{"compound": "ScHfCoCu", "space_group": "F4̄3m", "method": "r²SCAN", "magnetic moment per atom [μB/atom]": 0.09}
{"compound": "Mn₂FeGa", "space_group": "F4̄3m", "method": "PBEsol+SOC", "remark": "doubtful", "magnetic moment per atom [μB/atom]": 0.27, "lab value": "Mn2FeGa (tetragonal Heusler (D0_22-type), I4/mmm): saturation moment per atom 0.1775 μB (5 K, magnetometry)"}
{"compound": "K₂CuVSe₄(1 0 0) surface", "space_group": "Fddd", "system": "5.5 Å slab", "method": "GGA-PBEsol", "magnetic moment per atom [μB/atom]": 0.12}
{"compound": "MgV₂Cl₆", "space_group": "C2/m", "method": "SCAN+rVV10", "remark": "not the ground state", "magnetic moment per atom [μB/atom]": 0.67}
{"compound": "CoPt₂Pd₂(1 1 0) surface", "space_group": "I4/mmm", "system": "7.6 Å slab", "method": "HSE", "magnetic moment per atom [μB/atom]": 0.69}
{"compound": "USbSe", "space_group": "P4/nmm", "method": "DFT-LDA", "magnetic moment per atom [μB/atom]": 0.84, "lab value": "saturation moment per atom 0.56 μB (5 K, spontaneous moment from easy-axis magnetisation)"}
{"compound": "Ru₂AgNi₃", "space_group": "Pm", "method": "GGA-PBEsol", "magnetic moment per atom [μB/atom]": 0.29}
{"compound": "Fe₄CoGa₂(0001) surface", "space_group": "R3̄m", "system": "11.6 Å slab", "method": "HSE", "magnetic moment per atom [μB/atom]": 1.84}
{"compound": "KMnTe2", "space_group": "I-4m2", "system": "(100) surface, 4.3 Å film", "method": "r²SCAN", "magnetic moment per atom [μB/atom]": 1.01}
{"compound": "Ir₂Co", "system": "film with its surfaces parallel to the (110) planes, around 9 Å thick, {100} surface in the parent cubic setting, substitutional Ni on the outermost Co sites", "method": "GGA-PBEsol", "magnetic moment per atom [μB/atom]": 0.20}
{"compound": "Fe3CoB4", "space_group": "Cm", "method": "GGA-PBEsol", "magnetic moment per atom [μB/atom]": 0.34}
{"compound": "La₂ZnIrO₆(0 1 0) surface", "space_group": "P2₁/c", "system": "11.5 Å slab", "method": "HSE12s", "magnetic moment per atom [μB/atom]": 0.10}